DFT results

InAl2N3 (P3m1) | BLYP | volume per atom: 12.9 Å^3/atom
B2Al4N5P (No. 156) | BEEF-vdW | formation energy per atom: -0.69 eV atom⁻¹
CaZn2P2 (No. 164), biaxially strained by -1.5% in the (0001) plane | PET-OMat-S (machine-learned potential) | average lattice thermal conductivity at 300 K: 5.509 W/(m K) | lattice thermal conductivity perpendicular to the c axis at 300 K: 6.113 W/(m K) | c-axis lattice thermal conductivity at 300 K: 4.302 W/(m K) | directionally averaged lattice thermal conductivity at 300 K without isotope scattering: 5.660 W/(m K) [expt.: unstrained CaZn2P2 (P-3m1): thermal conductivity 3.3 W/(m K) (295 K, experimental lattice thermal conductivity)]
RbSrCO3F (No. 187) | r2SCAN+D3(BJ)-ATM | low-frequency dielectric constant: 6.8
CrNi2 (No. 71), lattice fixed to that of MoNi2 | GGA-PBEsol | calculated electronic band gap: 0.00 eV
ZrAgGa (No. 107) | HSE | density of states within about 0.2 eV of the Fermi energy: 0.308 states/eV per atom | average vF: 6.440 10⁵ m/s
Ag2ZnSiTe4 (No. 121) | SevenNet-l3i5 (machine-learned potential) | formation energy per atom: -0.19 eV atom⁻¹
L12 Ni3Pd (No. 221) | RPA@PBEsol (remark: doubtful: it includes the strain energy of another functional's geometry) | formation energy per atom: -0.01 eV atom⁻¹
LiNbRhIn (No. 216) | RPA@r2SCAN | formation energy per atom: -0.42 eV atom⁻¹
PbNb2GaSb2 (No. 115), lattice fixed to that of GeNb2GaSb2 | r²SCAN | average distance from each atom to its closest neighbor: 2.764 Å | average Pb-site bond length (8 nearest neighbors): 2.740 Å
RuCu2Ti (F-43m) | HSEsol (remark: doubtful: the cell is unstable against strain in DFT) | C11: 188.3 GPa | C12: 199.6 GPa | C44: 88.08 GPa
ReNi2 (No. 63) | r2SCAN-L | volume per atom: 12.0 Å^3/atom
SrCu3Zn2 (No. 191), lattice fixed to that of SrRh3Zn2 | HSE | calculated electronic band gap: 0.00 eV
MgGeP2O8 (No. 12), [001] axis strained uniaxially by -2% | r²SCAN | low-frequency dielectric constant: 8.0
tetrafluorogermane (GeF4) (No. 217) | DFT-LDA | frequency of the lowest Γ-point optical mode (negative values denote imaginary frequencies): 159.5 cm⁻¹
Zn2SnSiO6 (No. 146), ε_biax = +3.6% in the (11-20) plane, all other strains zero | r²SCAN | low-frequency dielectric constant: 24.2
W2CuGa (No. 47) | PET-MAD-S 1.6 (machine-learned potential) (remark: without LO-TO splitting) | top zone-centre optical mode: 232 cm⁻¹
Ti2Nb3Fe (No. 166) | HSE | density of states within about 0.4 eV of the Fermi energy: 0.519 states/eV per atom | highest zone-center phonon frequency of the computed cell: 340.2 cm⁻¹
YZr2Ni2 (No. 139) | GGA-PBEsol | C33: 131.2 GPa | C44: 35.46 GPa | Voigt-Reuss-Hill Poisson ratio ν_VRH: 0.343 | aggregate compressional wave velocity VP: 4.875 km s⁻¹ | transverse elastic wave velocity in the polycrystal: 2.383 km s⁻¹ | ΘD (elastic): 296.4 K
chalcopyrite magnesium germanium diphosphide | GGA-PBEsol | volume per atom: 21.9 Å^3/atom
CoNiSi2 (P4mm), on the lattice of PtNiSi2 | GGA-PBEsol | calculated electronic band gap: 0.00 eV
WRu2Ir (No. 63) | MACE-MPA-0 (machine-learned potential) (remark: without LO-TO splitting) | top zone-centre optical mode: 214 cm⁻¹
Sr2CaAg3 (No. 123) | SevenNet-0 (machine-learned potential) | C44: 12.90 GPa | Voigt-Reuss-Hill Poisson ratio ν_VRH: 0.311 | aggregate compressional wave velocity VP: 3.066 km s⁻¹ | transverse elastic wave velocity in the polycrystal: 1.605 km s⁻¹ | ΘD (elastic): 173.9 K
In2AlNAs2 (No. 119), biaxially strained by +0.5% in the (001) plane | GGA-PBEsol | frequency of the lowest Γ-point optical mode (negative values denote imaginary frequencies): 60.18 cm⁻¹